Computed values

SnGeSSe3 (P3m1), neutral Ge interstitial, 24-atom cell
functional: PBE+D3(BJ)
largest shift of a host atom: 0.305 Å

Sc$_2$O$_3$ (P$\bar{3}$m1, trigonal), (10$\bar{1}$1) surface plane, 10.3 Å thick film
functional: HSE
theoretical smallest direct gap: 1.506 eV
experiment: bulk Sc2O3 (Ia-3): band gap 6.0 eV (approximate)

Mg$_2$ZnS$_3$ (I$\bar{4}$m2, tetragonal)
functional: HSE06@PBE
theoretical band gap: 4.00 eV

L12 Pd$_3$Sn
functional: r²SCAN
lattice constant a: 4.008 Å
density: 11.30 g/cm³
mean distance to the nearest neighbour: 2.834 Å
shortest distance between two atoms: 2.834 Å
experiment: a = 3.978 Å (ordered Cu3Au type)

TiO$_2$ (Imma, orthorhombic), O-site N (site 1 of 2), doped with 12.5% nitrogen and biaxially strained by +3% in the (100) plane
functional: r²SCAN
net spin moment of the cell: 1 μB
largest spin moment on one atom: 0.550 μB

TaSiC$_2$, (11$\bar{2}$0)-oriented slab, approximately 10 Å thick, indexed in the ordered unit cell, with Hf on the outermost Ta sites
functional: revPBE
work function: 2.95 eV

HfZrTiSe$_6$ (Cm, monoclinic), free-standing 2D crystal, 2-layer slab
functional: PBE+D3(BJ)
remark: doubtful
density of states within about 0.2 eV of the Fermi level: 0.135 states/eV per atom

Mo3SeS5, sheet
functional: WC
remark: doubtful
ionization energy: 6.02 eV

Ga2TeSe (R3m)
functional: PBE+D3(BJ)
energy of formation: -0.41 eV/atom

Te (P3$_1$21, trigonal), (0001) surface plane, 4.0 Å thick film
functional: PW91+SOC
theoretical band gap: 0.00 eV
experiment: bulk Te (P3121): band gap 0.33 eV

In4Se3S (Cm), sheet, 1 layer
functional: r²SCAN+D3(BJ)
energy of formation: -0.63 eV/atom

WP (P-6m2)
functional: PW91
remark: doubtful: it includes the strain energy of another functional's geometry
energy of formation: -0.40 eV/atom